First-principles data

## Na2KSbI6 (space group P4/m, #83)
GGA-PBE results
calculated lowest direct bandgap: 0.482 eV

## cubic germanium(II) selenide, under 6 GPa
mBJ results
calculated band-gap energy: 0.00 eV
observed: GeSe (orthorhombic, Pnma) at ambient pressure: band gap = 1.16 eV

## CuAlCl4 (cuprous tetrachloroaluminate) (space group P-42c, #112), uniaxial [001] strain of +1%
HSE results
calculated band-gap energy: 4.53 eV
observed: unstrained CuAlCl4 (P-42c): optical gap = 4.3 eV (powder, diffuse reflectance edge)

## Ba2OS (space group R-3m, #166), +2% (0001) biaxial strain
LDA results
V/N: 25.6 Å³/atom

## PbSn3S2Se2, two-dimensional structure, in-plane strain: +3%, biaxial
GGA-PBEsol results
strain-induced change in total energy: 12.46 meV per atom
mean in-plane 2D stress (positive = tensile): 1.484 N/m

## ordered Si0.5Ge0.5 (space group Cm, #8)
GLLB-SC results
calculated band-gap energy: 0.88 eV
observed: Si0.5Ge0.5 (alloy, amorphous): optical gap = 1.43 eV (film, hydrogenated a-Si,Ge:H, about 50 at.% Ge, magnetron sputtered, Tauc plot)

## MnCdSe2 (space group R3m, #160)
PET-OMat-S (machine-learned potential) results
remark: not the ground state
minimum optical phonon frequency ω_min at the Γ point (imaginary modes negative): 36.59 cm^-1

## W3MoS8 (space group P-6m2)
rSCAN results
calculated lowest direct bandgap: 1.651 eV
observed: Mo0.25W0.75S2 (alloy, P63/mmc): optical gap = 1.9 eV (1 layer, reflectance contrast at room temperature)